Calculated properties

HSE06 gives a (11-20) slab of Cd$_{4}$SnS$_{4}$Se (space group R3m) (film 7.8 angstroms in thickness) an ionization energy of 5.2 eV. r2SCAN+rVV10 predicts that Al$_{14}$GeP$_{10}$Sb$_{5}$ (space group C2) has a largest spin moment on one atom of 0.133 μB. r²SCAN gives the (110) surface of YScIrZn (space group F-43m) (4.7 Å film) a work function of 3.1 eV. PET-OMat-S (machine-learned potential) gives a (010) slab of Fe$_{2}$NiB (space group Pnma) (film 9.8 angstroms in thickness) a surface energy of 2.7 J/m2. r2SCAN+rVV10 gives CrPt$_{2}$Ni (space group P4/mmm) an energy of formation of -0.3 eV/atom. r2SCAN+SOC gives Au$_\text{i}$ (q = 0) in Ba$_{6}$Au$_{2}$Al (space group Fmmm) (27-atom cell, μ$_{i}$ = μ$_{i}$(pure element)) (remark: doubtful: it includes the strain energy of another functional's geometry) a defect formation energy of -1.1 eV. PBEsol gives a (010) slab of Ca$_{2}$Pt$_{2}$GaSn$_{3}$ (space group Cm) (film 6.6 angstroms in thickness) a surface energy of 1.0 J/m2. r²SCAN gives a (010) slab of CaBiS$_{2}$Br (space group C2/m) (film 6.0 angstroms in thickness) an electron affinity of 3.9 eV. PBEsol+DMFT gives a (110)-oriented film of PdNi$_{4}$ (around 8 Å thick, {210} surface in the parent cubic setting, substitutional Fe on the outermost Ni sites) a largest lasting moment of a d shell in the paramagnet of 2.922 μB and a largest instantaneous moment of a d shell of 3.012 μB. LDA gives a (010)-oriented film of Ni$_{5}$Si (around 11 angstroms thick, outermost nickel swapped out for cobalt) a net moment of 0.4 μB/atom. r2SCAN0+SOC gives V$_\text{Se}$ (q = 0) in WSSe (space group Pmma) (24-atom supercell) a computed widest gap near the Fermi level of 1.269 eV and a computed gap between filled and empty levels of 1.269 eV. In the lab, WSSe (P3m1) shows an optical gap of 1.84 eV (film, 1 layer, photoluminescence band centre). PET-OMat-S+D3(BJ) (machine-learned potential) gives Ba$_{2}$SnBi$_{2}$ (space group C2/m) an energy of formation of -0.7 eV/atom. MACE-MPA-0 (machine-learned potential) predicts that the (010) surface of Sr2InNbO6 (space group P21/c) (8.6 Å film) has a surface energy of 1.0 J/m2. r2SCAN+D3(BJ) predicts that a neutral Ba vacancy (site 2 of 3) in Ba3MgTaNbO9 (space group P3m1) (30-atom cell, from the pure elements) (remark: doubtful: the cell isn't fully relaxed) has a defect formation energy of 10.2 eV. r²SCAN gives Fe$_\text{Pd}$ in CoPdNi$_{2}$ (space group P-6m2) (substituted fraction x = 1/9) a lattice constant a of 2.570 Å, a lattice constant c of 8.241 Å, a mean distance from the doped site to its 12 nearest neighbours of 2.585 Å and a change in volume per atom of -0.771 %. MACE-MPA-0 (machine-learned potential) predicts that Co$_{7}$Rh (space group Imm2) has a volume of 11 Å³/atom. r2SCAN+rVV10+SOC gives Cd$_\text{Ga}$ (2-fold site) in ScNiGa$_{4}$ (space group P2$_{1}$/m) (substituted fraction x = 1/16) (remark: doubtful: it includes the strain energy of another functional's geometry) a substitution energy of 0.6 eV. PBEsol predicts that a (100) slab of Li$_{5}$CuO$_{4}$ (space group C2/m) (film 4.5 angstroms in thickness) has a surface energy of 1.6 J/m2. r²SCAN gives Te$_\text{Co}$ (q = 0) in Sc$_{5}$Co$_{2}$Te (space group Fmmm) (32-atom supercell) a mean outward shift of the defect site's first shell of neighbours of 0.180 Å and a largest shift of a host atom of 0.252 Å. vdW-DF2 gives Ag$_\text{Zn}$ in ZnAu$_{2}$F$_{8}$ (space group P2$_{1}$/c) (substituted fraction x = 1/4) a computed widest gap near the Fermi level of 1.277 eV and a computed gap between filled and empty levels of 0.322 eV. DSH predicts that As$_\text{S}$ in In$_{2}$S$_{2}$Te (space group I4$_{1}$md) (substituted fraction x = 1/12) (remark: doubtful) has a net spin moment of the cell of 0.500 μB and a largest spin moment on one atom of 0.180 μB. BEEF-vdW gives a (110) slab of Nb$_{2}$WMo$_{6}$ (space group C2/m) (film 8.4 angstroms in thickness) a density of states within about 0.2 eV of the Fermi level of 0.922 states/eV per atom. HSE03 predicts that Ni substituting for Hf (4-fold site) in Hf3Ge2 (space group P4/mbm) (1 in 18) has a density of states within about 0.4 eV of the Fermi level of 0.510 states/eV per atom. TASK gives Sn$_{3}$GeO$_{5}$ (space group P2$_{1}$) a computed widest gap near the Fermi level of 2.788 eV and a computed gap between filled and empty levels of 2.788 eV. r2SCAN+D3(BJ) predicts that Cu8LiZn5 (space group C2/m) (remark: doubtful: it includes the strain energy of another functional's geometry) has an energy of mixing from Cu4Zn3 and Cu4Li3 in the Immm structure of -20.73 meV/atom. HISS gives a (010)-oriented film of PtAg$_{3}$ (around 8 Å thick, {110} surface in the parent cubic setting, substitutional Au on the outermost Ag sites) a density of states within about 0.2 eV of the Fermi level of 0.189 states/eV per atom. PBEsol predicts that Ge$_\text{N}$ (site 2 of 2) in CaSiN$_{2}$ (calcium silicon nitride) (space group Pna2$_{1}$) (substituted fraction x = 1/16) has a substitution energy of 5.4 eV. r2SCAN+rVV10 predicts that In4Ga3As7 (space group Cm) has a computed widest gap near the Fermi level of 0.255 eV and a computed gap between filled and empty levels of 0.255 eV. PBEsol predicts that a neutral K vacancy (4-fold site) in K3TcC4N4O2 (space group P-1) (28-atom cell) has a net spin moment of the cell of 1 μB and a largest spin moment on one atom of 0.214 μB. PBEsol predicts that the (0001) surface of Mg4Zn3 (space group P63/m) (11.5 Å film) has a density of states within about 0.2 eV of the Fermi level of 0.410 states/eV per atom. PBEsol gives V$_\text{Ni}$ (q = 0) (site 1 of 2) in AgNiSO$_{4}$F (space group P-1) (32-atom cell, μ$_{i}$ = μ$_{i}$(pure element)) a defect formation energy of 2.0 eV. MS-B86bl predicts that V$_\text{P}$ (q = 0) (next to 4 In) in In$_{4}$GaP$_{2}$Sb$_{3}$ (space group P1) (30-atom cell, μ$_{i}$ = μ$_{i}$(pure element)) (remark: doubtful: it includes the strain energy of another functional's geometry) has a defect formation energy of 2.1 eV.